DFT results

With LDA, we obtain for hcp cobalt (space group P6₃/mmc) a total magnetic moment per atom of 1.60 μB/atom. Experiment gives it a saturation moment per atom of 1.72 μB (extrapolated to 0 K).

With PBEsol, we obtain for CsIO3 (space group R3m) a volume per atom of 19.7 Å^3/atom. As measured, it has a volume of 20.37 Å³/atom (296 K, diffraction).

With r2SCAN, we obtain for CaHfN2 (space group I41/amd) a theoretical density of 7.959 g/cm^3, a nearest-neighbor distance averaged over all atoms of 2.214 angstrom, a lattice parameter along the a axis of 4.654 angstrom, a length of lattice vector c of 9.499 angstrom and an average Ca-site bond length (6 nearest neighbors) of 2.416 angstrom.

With HSE06, we obtain for NaLi2Fe3O6 (space group C2/m) a maximum spin magnetic moment on a single atom of 4.150 μ_B.

With LDA, we obtain for Tl2ZrBr5I (space group I4mm) a calculated direct gap Eg,dir of 2.203 eV.

Calculations on Pb₂HfTiO₆ (space group R3) (in the Pb₂HfZrO₆ lattice) with PBEsol (remark: doubtful: two programs disagree under PBEsol) yield a ne − no of -0.191.

Calculations on PtCu (space group Pmma) with PBEsol+SOC yield a mean density of states in a window of roughly ±0.2 eV centred on EF of 0.889 states/eV per atom.

Calculations on Y3AuZn2 (space group P4/mmm) with r2SCAN yield a theoretical density of 7.234 g/cm^3, a nearest-neighbor distance averaged over all atoms of 3.077 angstrom, a lattice parameter along the a axis of 3.575 angstrom, a length of lattice vector c of 10.68 angstrom and an average Au-site bond length (8 nearest neighbors) of 3.095 angstrom.

With MACE-MPA-0 (machine-learned potential), we obtain for Al₅P₂AsSb₂ (space group R3m) a c44 of 28.88 GPa, a ν (Hill average) of 0.313, a calculated Vickers hardness (empirical relation) of 4.679 GPa, a longitudinal sound velocity vl (polycrystalline) of 5.709 km s⁻¹, a polycrystalline shear wave velocity of 2.979 km s⁻¹ and a Debye characteristic temperature from elastic data of 341.6 K.

Calculations on Pb₂CdSn₃Se₆ (space group C2/m) with HSE06 yield a volume per atom of 27.7 Å^3/atom.

With WC, we obtain for MgHgS₂ (space group R3̄m) ((0001) biaxial strain, ε∥ = +1%, ε⊥ = 0) a strain energy of 1.301 meV atom⁻¹ and a mean in-plane stress σ∥ (positive = tensile) of 0.849 GPa.

Calculations on CaPbCdO2ICl (space group Cm) with PBEsol yield a bulk modulus K of 36 GPa.

Calculations on Cd₃PClI₂ (space group Pm) with r2SCAN (remark: without LO-TO splitting) yield an ω_max(Γ) of 339 1/cm.

With PBEsol, we obtain for GaAlP₂ (space group P2/m) a shear modulus (VRH average) of 46.75 GPa, a VRH Young's modulus of 116.9 GPa, a ν (Hill average) of 0.250, a calculated Vickers hardness (empirical relation) of 7.060 GPa and a longitudinal sound velocity vl (polycrystalline) of 6.626 km s⁻¹.

Calculations on RbSnH2 (space group C2) with PBEsol yield a lowest Γ-point phonon frequency excluding acoustic modes (imaginary reported as negative) of 44.86 1/cm, an average electronic part of the relative permittivity of 4.035 and a static refractive index n(0) averaged over directions of 2.009.

Calculations on Re5Ga (space group Cmmm) with LDA (VWN) yield a mean density of states in a window of roughly ±0.2 eV centred on EF of 0.975 states/eV per atom.

With r2SCAN, we obtain for Ti₂Zr₄B₃C (space group C2) a theoretical density of 5.430 g/cm^3, a nearest-neighbor distance averaged over all atoms of 2.264 angstrom, a lattice parameter along the a axis of 5.814 angstrom, a unit-cell edge length b of 9.839 angstrom, a length of lattice vector c of 5.816 angstrom and a β (conventional cell) of 111.8 deg.

With r2SCAN, we obtain for BeZnCdTe3 (space group Cc) a calculated direct gap Eg,dir of 2.118 eV.

With SCAN, we obtain for Sc2SSe2 (space group Immm) a calculated band gap of 0.75 eV.

With r2SCAN, we obtain for CsCl-type ruthenium aluminide (-0.75% biaxial strain parallel to (110)) a volume per atom of 13.1 Å^3/atom. In experiments on unstrained RuAl (Pm-3m), the volume is 13.39 Å³/atom (diffraction).

With B1WC, we obtain for zinc molybdate (space group I4₁/a) a volume per atom of 10.9 Å^3/atom. In the lab, ZnMoO4 (P-1) shows a volume of 14.27 Å³/atom (diffraction).

With PBEsol, we obtain for AlBN₂ (space group Pmc2₁) (-1.2% biaxial strain parallel to (100)) a strain energy of 4.988 meV atom⁻¹ and a mean in-plane stress σ∥ (positive = tensile) of -8.240 GPa.

Calculations on TiGe3C4 (space group P3m1) with rSCAN yield a volume per atom of 12.4 Å^3/atom.

With HISS, we obtain for Zr₂MoAg (space group P4/mmm) a mean density of states in a window of roughly ±0.2 eV centred on EF of 0.645 states/eV per atom and a mean Fermi velocity ⟨vF⟩ of 4.661 10⁵ m/s.

With HISS, we obtain for CuAgZnSnS4 (space group I-4) a highest zone-center phonon frequency of the computed cell of 358.0 1/cm and an energy of mixing ΔE_mix (reference states: Cu₂ZnSnS₄ and Ag₂ZnSnS₄, both in space group I4̄) of 13.07 meV atom⁻¹.

With PBEsol, we obtain for ZnSnO3 (space group Amm2) an electron effective mass of 0.23 m0.

Calculations on HfTi5C3 (space group P31m) with GFN1-xTB (tight binding) yield a volume per atom of 13.3 Å^3/atom.

Calculations on SnGeSTe (space group Cm) with BLYP yield a calculated direct gap Eg,dir of 0.147 eV.

With WC, we obtain for MnAu₃S₄ (space group I4̄2m) a mean density of states in a window of roughly ±0.4 eV centred on EF of 0.500 states/eV per atom, an electron spin polarization in an energy window around EF of 42.90 % and a maximum spin magnetic moment on a single atom of 2.217 μ_B.

Calculations on Sc6Bi4SeS (space group C2/m) with HSE06 yield a volume per atom of 24.2 Å^3/atom.

With HISS, we obtain for MnAlSn (space group I4mm) a calculated band gap of 1.91 eV.

Calculations on CoNi₂Si₃P₆ (space group C2) with PBEsol yield a volume per atom of 16.4 Å^3/atom.